Formula  Symmetry  System  Functional  Remark  Result  experiment
BiInO4(1 1 1)  P2/c, #13  O-terminated, with O beneath  r2SCAN meta-GGA  -  γ_surf 0.9 J/m^2  -
URuSi  Pnma, #62  -  r2SCAN meta-GGA  -  energy above the ground-state hull 20 meV atom⁻¹; cohesive energy 6.15 eV atom⁻¹; N(EF) 0.78 per eV per atom; unenhanced Sommerfeld coefficient γ 5.49 mJ/(mol K²); mass density 11.5 g/cm3; ΔHf (incl. SOC) -0.690 eV atom⁻¹  -
α-Mg4B2S6O25  -  at a temperature of 600 K  r2SCAN meta-GGA  -  lattice thermal conductivity κl in the c direction 2.2 W/m-K  -
ZrTa2Ir2Ga2  R-3m  -  r2SCAN meta-GGA  -  EFG tensor eigenvalue Vzz for Ir 9.18 ×10²¹ V/m²; EFG asymmetry parameter η at the Ir site 0.00; abs(CQ) for Ir 181 MHz; highest nuclear quadrupole resonance frequency of iridium 90.6 MHz  -
SrMo6Te6  P-6  -  r2SCAN+rVV10  -  EFG tensor eigenvalue Vzz for Sr 0.03 ×10²¹ V/m²  -
MnPd5Cu4  P4/mmm, #123  -  r2SCAN+SOC  -  magnetocrystalline anisotropy K -0.11 MJ/m³; magnetic anisotropy ΔE -0.092 meV per magnetic atom  -
InAl7N8  Cm, #8  N self-interstitial (N_i), chemical potential limit: equilibrium with host decomposition phases  r2SCAN with HSE06 band edges  -  ΔEf(q = +3) with the Fermi energy at the VBM 1.08 eV  -
EuClF  P4/nmm, #129  -  r2SCAN+SOC  -  magnetocrystalline anisotropy K 0.69 MJ/m³; magnetic anisotropy ΔE 0.25 meV per magnetic atom  -
Ag2InGaTe2Se2  C2, #5  -  r2SCAN+rVV10  -  r.m.s. amplitude of vibration of silver parallel to the a axis at 298 K 0.190 angstrom; rms displacement of Ag along the b axis at 298 K 0.190 angstrom; rms displacement of Ag along c at 298 K 0.212 angstrom; r.m.s. amplitude of vibration of indium parallel to the a axis at 298 K 0.139 angstrom; rms displacement of In along the b axis at 298 K 0.128 angstrom; rms displacement of In along c at 298 K 0.136 angstrom  -
tetragonal AlInP2(001) [zincblende (100)]/cubic AlAs(100) heterojunction, fit 2  -  -  HSE06 hybrid DFT  not checked against measurements  electron barrier from AlAs into AlInP2 0.09 eV  -
Ge3As2Se6  R-3m, #166  -  r2SCAN+SOC  The undoped crystal's own electrons and holes change the coefficient by 10 μV/K or more up to 10¹⁹ per cm³ at 600 K and up to 10²⁰ at 900 K, and the second set's often at heavier doping and lower temperature too. Those values hang on the gap, and on giving electrons and holes the same relaxation time. r2SCAN usually makes a gap too narrow. HSE06 gives these bands a gap of 0.54 eV  undoped electrical conductivity over relaxation time along the c axis at 300 K 0.00083 ×10¹⁸ per Ω m s; undoped electrical conductivity over relaxation time along the c axis at 600 K 0.10 ×10¹⁸ per Ω m s; undoped electrical conductivity over relaxation time along the c axis at 900 K 0.82 ×10¹⁸ per Ω m s  -
La2MnAuC  P4/mmm, #123  -  r2SCAN meta-GGA  -  EFG tensor eigenvalue Vzz for C -1.08 ×10²¹ V/m²  -
CaAuZnSi2  I-4m2, #119  -  r2SCAN meta-GGA  -  EFG tensor eigenvalue Vzz for Au -12.5 ×10²¹ V/m²; EFG asymmetry parameter η at the Au site 0.00  -
Ca2IrPdSn4  Amm2, #38  Mössbauer hyperfine parameters of 193Ir  r2SCAN meta-GGA  -  ΔEQ(Ir) -1.62 mm/s; EFG tensor eigenvalue Vzz for Ir -10.0 ×10²¹ V/m²; EFG asymmetry parameter η at the Ir site 0.57  -
Ca4AgZn2  I4/mmm, #139  -  r2SCAN meta-GGA  -  energy above the ground-state hull 84 meV atom⁻¹; cohesive energy 2.18 eV atom⁻¹; N(EF) 0.62 per eV per atom; unenhanced Sommerfeld coefficient γ 10.22 mJ/(mol K²); mass density 3.35 g/cm3  -
Ba4BiSbO  I4mm, #107  -  HSE06+SOC  -  a-axis electrical conductivity per relaxation time σ/τ of the undoped material at 300 K 1.9e-06 ×10¹⁸ per Ω m s; undoped electrical conductivity over relaxation time along the c axis at 300 K 2.7e-07 ×10¹⁸ per Ω m s  -
monoclinic Cu2SiS3  -  -  GW (G₀W₀@r2SCAN)  -  computed band gap 2.4 eV  band gap 2.56 eV (powder)
Fe4Co4Ni5  I4/m  -  r2SCAN+SOC  -  Fe orbital moment for magnetization along the c axis 0.056 Bohr magnetons; orbital moment of Fe for a-axis magnetisation 0.053 Bohr magnetons  -
Zr(0001) on a β-silicon nitride-type Si3N4(10−10) substrate  -  -  r2SCAN+rVV10  this method failed its lab check  θc 29 degrees  -
TbAuAl  Pnma, #62  Mössbauer hyperfine parameters of 197Au  r2SCAN meta-GGA  -  ΔEQ(Au) 1.21 mm/s; EFG tensor eigenvalue Vzz for Au 10.3 ×10²¹ V/m²; EFG asymmetry parameter η at the Au site 0.84  -
Ta5Nb4Au  P4/mmm, #123  Mössbauer hyperfine parameters of 197Au  r2SCAN meta-GGA  -  ΔEQ(Au) -2.05 mm/s; EFG tensor eigenvalue Vzz for Au -19.3 ×10²¹ V/m²; EFG asymmetry parameter η at the Au site 0.00  -
KMgIrCl6  P-31c, #163  -  r2SCAN+rVV10  -  EFG tensor eigenvalue Vzz for Ir 0.99 ×10²¹ V/m²; EFG asymmetry parameter η at the Ir site 0.00; abs(CQ) for Ir 19.6 MHz; highest nuclear quadrupole resonance frequency of iridium 9.78 MHz  -
C2H12Br4HgN2O  P21/m, #11  -  r2SCAN+rVV10  -  EFG tensor eigenvalue Vzz for Hg -14.2 ×10²¹ V/m²; EFG asymmetry parameter η at the Hg site 0.77  -
orthorhombic BiSbSe3  Pnma  interstitial Bi  HSE06 hybrid DFT  -  (3+/1+) defect level above the top of the valence band 0.81 eV; (3+/1+) defect level below the bottom of the conduction band 0.53 eV  -